Calculated properties

| Crystal | Space group | System | Theory | Volume [A^3/atom] | measured |
|---|---|---|---|---|---|
| KB5C | P4/nmm | - | DFT (PBE) | 10.1 | - |
| TiSi (titanium monosilicide) | Cmmm | - | DFT (r2SCAN) | 14.4 | - |
| Ag1 Au2 I3 | Cmc2_1 | - | r2SCAN+rVV10 | 32.5 | - |
| PdBi | P21/c | - | DFT (r2SCAN) | 22.1 | PdBi (P63/mmc): volume 22.04 Å³/atom (diffraction) |
| Cd2 O3 Rb2 | P2_1/c | - | r2SCAN+rVV10 | 19.1 | - |
| Ba2TeCl3 | I4/mmm | - | DFT (PBE) | 35.6 | - |
| NaSbS2 (sodium antimony disulfide) | Fdd2 | - | HSE06+D3 | 21.9 | NaSbS2 (P-1): volume 23.95 Å³/atom (diffraction) |
| Ba1 Cu1 Te2 | P2_1/c | - | DFT (r2SCAN) | 30.4 | - |
| SrLaFeO4 | I4mm | - | r2SCAN+U+rVV10 | 13.5 | - |
| Ni1 O4 Sb1 | P2/c | - | r2SCAN+U | 10.3 | - |
| Ag1 Cl2 Cs1 | P2/m | - | DFT (r2SCAN) | 33.9 | Ag1 Cl2 Cs1 (Cmcm): volume 29.84 Å³/atom (diffraction) |
| Ge1 Ir1 Mn1 | Pnma | - | DFT (r2SCAN) | 15.2 | - |
| F8 Np1 Tl3 | I4/mmm | - | DFT (r2SCAN) | 18.9 | - |
| Os1 W1 | Pm-3m | spin-unpolarized | DFT (r2SCAN) | 15.2 | - |
| In2 Na1 Rb1 Te4 | P4/nbm | - | r2SCAN+rVV10 | 33.5 | - |
| Mo1 P2 V1 | P6_3/mmc | - | DFT (r2SCAN) | 13.8 | - |